Computed values

We ran PET-OMat-S (machine-learned potential) on Al3SbAs2 [I-4m2] and found that its bulk modulus is 60 GPa.
We ran DFT-LDA on a sheet of CrTe2 (+1.6% uniaxial strain along a shortest lattice vector, other dimensions held) and found that its density of states within about 0.2 eV of the Fermi level is 0.635 states/eV per atom, its spin polarisation near the Fermi level is 71.59 %, its largest spin moment on one atom is 2.966 μB, its energy relative to the unstrained cell is 1.569 meV/atom and its uniaxial stress, positive in tension is 0.819 N/m.
When SnGeSi2O8 [Pmmm] (+1.6% uniaxial strain along [010]) is calculated with DFT (PBE), the computed band gap is 2.27 eV.
We ran DFT (PBEsol) on Ni$_{2}$Ag$_{3}$Cu$_{2}$Ga [Pmmm] (external pressure of 9 GPa) and found that its volume is 12.8 Å³ per atom.
We ran rev-vdW-DF2 on GeSe [P63/mmc] and found that its bulk modulus is 55 GPa. As measured, GeSe (Pnma) has a bulk modulus of 37.9 GPa.
When a sheet of GaTe (-0.75% biaxial strain in its plane) is calculated with DFT (PBE), the lowest optical phonon at the zone centre (negative if imaginary) is 43.36 cm⁻¹.
We ran CHGNet 0.3.0 (machine-learned potential) on PbCaHf$_{2}$O$_{6}$ [P4/mmm] (external pressure of 3 GPa) and found that its volume is 13.9 Å³ per atom.
When lanthanum niobate (LaNbO$_{4}$) [I4$_{1}$/a] (biaxially strained by +1% in the (001) plane) is calculated with DFT (PBE), the electron effective mass is 3.34 electron masses.
We ran DFT (PBE) on ZrCo6Ge6 [P6/mmm] and found that its volume is 13.3 Å³ per atom. As measured, ZrCo6Ge6 (P6/mmm) has a volume of 13.32 Å³/atom (diffraction).
When paraelectric SBT [I4/mmm] (external pressure of 2 GPa) is calculated with AM05, the hole mass (harmonic mean over directions) is 1.520 m_e.
When Ni$_{2}$ZnTi [Fm-3m] is calculated with r2SCAN meta-GGA, the elastic constant C44 is 104.5 GPa and the Poisson's ratio (Hill average) is 0.355.
We ran DFT (PBE) on CoFe$_{2}$Pt [P4/mmm] (remark: not the ground state) and found that its magnetic moment is 0.00 μB per atom.